First-principles data

DFT-HSE06 run on titanium monosulphide in P-6m2, No. 187 finished: volume = 14.5 Å³/atom; vs experiment: TiS (R-3m): volume 14.86 Å³/atom (diffraction)
r2SCAN+rVV10 run on CoNiZn2 in P4/mmm finished: volume = 11.7 Å³/atom
BEEF-vdW run on Mo3S2Se4 in P-3m1, No. 164 finished: volume = 21.2 Å³/atom
DFT-PBEsol run on Al2Cs2N2S in C2/m, No. 12 finished: volume = 20.3 Å³/atom
DFT-r2SCAN run on η-AuSn4 in Ccce, No. 68, ε_[100] = -3%, uniaxial finished: volume = 25.2 Å³/atom; vs experiment: unstrained AuSn4 (Aea2): volume 24.84 Å³/atom (diffraction)
PBEsol+D3(BJ) run on cadmium zinc oxide CdZn4O5 in R3m, No. 160 finished: volume = 12.4 Å³/atom
DFT-HSE06 run on cadmium(II) selenide in R3m, No. 160 finished: volume = 29.0 Å³/atom; vs experiment: CdSe (P63mc): volume 28.05 Å³/atom (diffraction)
optB88-vdW run on thallium(I) astatide in Fm-3m, No. 225 finished: volume = 46.1 Å³/atom
DFT-PBEsol run on Ca2In in I4/mmm finished: volume = 31.9 Å³/atom; vs experiment: Ca2In (Pnma): volume 32.53 Å³/atom (diffraction)
DFT-PBEsol run on TiCdGa2 in P4/mmm finished: volume = 16.3 Å³/atom
DFT-r2SCAN run on BaRu2SiP in I4mm finished: volume = 20.2 Å³/atom
SevenNet-l3i5 (machine-learned potential) run on aluminum vanadium germanide AlVGe in P4/nmm, No. 129 finished: volume = 15.5 Å³/atom